[PBEsol] HfSc3N4 (Pm-3m): lattice parameter a = 4.468 Å, D_calc = 6.875 g/cm³, avg. NN distance rNN = 2.234 Å
[r2SCAN] SrCaO2 (R-3m): volume per atom = 15.4 Å3/atom
[PBE+D3(BJ)] WMoS2Te2 (P3m1), under biaxial strain of +0.75% in the (0001) plane: strain perpendicular to the (0001) plane = -0.285 %
[PBE] CdHgPCl (Pmm2), under biaxial strain of -2.4% in the (010) plane: electron effective mass m* = 0.17 mₑ
[PBEsol] GeS, sheet: calculated smallest valence-to-conduction band gap at the same k-point = 2.695 eV
[EAM (force field)] MgPt (P213): volume per atom = 18.0 Å3/atom
[SevenNet-l3i5 (machine-learned potential)] Hf4Al2CN (P-3m1): volume per atom = 16.5 Å3/atom
[Stillinger-Weber (force field)] HgZn4S3Se2 (R3m) (remark: without LO-TO splitting): ω_max(Γ) = 456 cm-1
[SevenNet-l3i5 (machine-learned potential)] RhPtGa2 (P4/mmm): softest optical mode frequency at q = 0 (negative if unstable) = 48.71 cm-1
[PBEsol+SOC] TaB (Fm-3m): electronic density of states near the Fermi level (within about 0.2 eV) = 0.200 states/eV per atom, average electron speed at the Fermi level = 5.403 10⁵ m/s
[PBE] CdCuAl4O8 (F-43m): largest single-site spin moment (m_max) = 0.606 μ_B
[r2SCAN] MnTiO3-II, at a pressure of 4 GPa: largest single-site spin moment (m_max) = 4.415 μ_B; vs lab value: MnTiO3 (R3c) at ambient pressure: ordered moment 3.9 μB (for Mn, 2 K, neutron diffraction)